DFT results

Calculations on ordered In0.75Ga0.25P (space group R3m) ((0001)-plane biaxial strain: -1.6%) with PBEsol+D3(BJ) yield a hole conductivity effective mass (directional harmonic mean) of 0.175 m_0, a strain energy of 5.715 meV/atom and an average of the two in-plane principal stresses (tension taken as positive) of -2.460 GPa.

With Stillinger-Weber (force field), we obtain for a 2D form of ordered W0.5Mo0.5S2 (uniaxial strain ε_yy = +2%, y in-plane and ⊥ shortest lattice vector) a strain energy of 3.770 meV/atom and a uniaxial stress (tension positive) of 2.124 N/m.

With Stillinger-Weber (force field), we obtain for ordered Hg0.875Zn0.125Se0.375Te0.625 (space group R3m) ((0001)-plane biaxial strain: +2.25%) a strain energy of 7.435 meV/atom and an average of the two in-plane principal stresses (tension taken as positive) of 1.692 GPa.

Calculations on BaPbZr2O6 (space group Pmm2) with rSCAN (remark: doubtful: it includes the strain energy of another functional's geometry) yield an E_form of -3.2 eV/atom.

Calculations on Li7NbO6 (space group R3) (+2% biaxial strain in the (10-10) plane) with GGA-PBE (remark: doubtful) yield an average electron effective mass of 2.62 m_0.

With GGA-PBEsol, we obtain for ordered Hf0.5Ti0.5O2 (space group P21/c) an average electron effective mass of 1.03 m_0.

Calculations on Ni3GaBi (space group P-6m2) with AM05 yield a calculated energy band gap of 0.0 eV.

Calculations on zeta phase FeZn13 ((001) plane strained biaxially by +2%, remaining dimensions unchanged) with GGA-PBE yield an electronic density of states near the Fermi level (within about 0.4 eV) of 0.325 states/eV per atom, a spin polarization near E_F of -13.72 %, a maximum spin magnetic moment on a single atom of 0.969 μB and an average of the two in-plane principal stresses (tension taken as positive) of 3.510 GPa.

Calculations on ScNbS4 (space group P2/m) (+0.75% biaxial strain in the (100) plane) with rev-vdW-DF2 yield a mean atomic volume of 21 Å³ per atom.

With r²SCAN, we obtain for CsCl-type TaRu a mean atomic volume of 16 Å³ per atom. Experiment gives it a volume of 16.19 Å³/atom (diffraction).

Calculations on lithium lanthanum double tungstate (space group I-4) ((001)-plane biaxial strain: -2%) with GGA-PBEsol yield a strain energy of 5.999 meV/atom and an average of the two in-plane principal stresses (tension taken as positive) of -3.497 GPa.

Calculations on In3AlSb3As (space group Pmmm) (+1.6% uniaxial strain along [100]) with SevenNet-0 (machine-learned potential) yield a mean atomic volume of 27 Å³ per atom.

With GW (G0W0 from PBE), we obtain for NaLi5P2 (space group P3m1) (+2% biaxial strain in the (0001) plane, other dimensions held) a calculated direct band gap of 2.528 eV.

With GGA-PBE, we obtain for LuIn3O6 (space group Cm) (keeping the GaIn3O6 lattice) a calculated energy band gap of 1.7 eV.

Calculations on Ti2Nb5 (space group C2/m) with MACE-MPA-0 (machine-learned potential) yield a mean atomic volume of 18 Å³ per atom.

With PBE+D3(BJ), we obtain for ordered MoSSe0.5Te0.5 (space group P3m1) ((0001)-plane biaxial strain: -1.5%) a wavenumber of the lowest-lying optical phonon at the Brillouin zone centre (negative if imaginary) of 34.76 cm^-1.